Simulation summary

Calculations on RhAgF$_{6}$ [R-3, no. 148] with TM (remark: doubtful: it includes the strain energy of another functional's geometry) yield a formation enthalpy of -1.43 eV per atom. Calculations on InAl$_{2}$C [R-3m, no. 166] with DFT (PBEsol) yield a DOS within ~0.2 eV of E$_{F}$ of 0.142 states/eV per atom, a modulus of rigidity (Hill average) of 46.16 GPa, a polycrystalline Young's modulus (Hill) of 120.5 GPa, an elastic constant C$_{11}$ of 226.6 GPa, an elastic constant C$_{12}$ of 54.09 GPa and an elastic constant C$_{13}$ of 19.81 GPa. Calculations on Hf$_{3}$ZrRu$_{4}$ [C2/m, no. 12] with r2SCAN meta-GGA yield a volume of 17.0 Å³/atom. Calculations on AuInSb [I4mm, no. 107] with r²SCAN+SOC yield a volume of 23.2 Å³/atom. With r²SCAN+SOC, we obtain for Ta$_{5}$W$_{4}$Mo [P4/mmm, no. 123] (+3% strain along the [110] axis, no transverse cell relaxation) a calculated electronic band gap of 0.00 eV. Calculations on La$_{5}$Sn$_{2}$O$_{12}$ [C2/m, no. 12] with DFT (PBEsol) yield a DOS within ~0.4 eV of E$_{F}$ of 0.837 states/eV per atom. With DFT (PBEsol), we obtain for Sc$_{2}$PdGa$_{2}$ [P4/mbm, no. 127] an elastic constant C$_{33}$ of 145.3 GPa, an elastic constant C$_{44}$ of 76.34 GPa and a ν$_{H}$ of 0.295. With r2SCAN meta-GGA, we obtain for HfSn$_{4}$S$_{8}$Se$_{2}$ [P3m1, no. 156] (remark: doubtful: it includes the strain energy of another functional's geometry) a formation enthalpy of -0.74 eV per atom. Calculations on GdH3 [P63/mmc] (+1% biaxial strain in the (0001) plane) with r2SCAN meta-GGA yield a magnetic moment of 1.75 μB/atom. Calculations on In$_{7}$Te$_{10}$ [R32, no. 155] with r2SCAN meta-GGA yield a volume of 38.0 Å³/atom. When it is measured, the volume is 35.52 Å³/atom (diffraction). With DFT (PBEsol), we obtain for Au$_{4}$Ga$_{3}$Sb$_{3}$ [P3m1, no. 156] a DOS within ~0.2 eV of E$_{F}$ of 0.379 states/eV per atom. Calculations on TiSn$_{2}$SSe$_{5}$ [P3m1, no. 156] with DFT-LDA (remark: doubtful: the gap is so narrow that the bands may be inverted) yield an effective mass of electrons of 0.55 m0.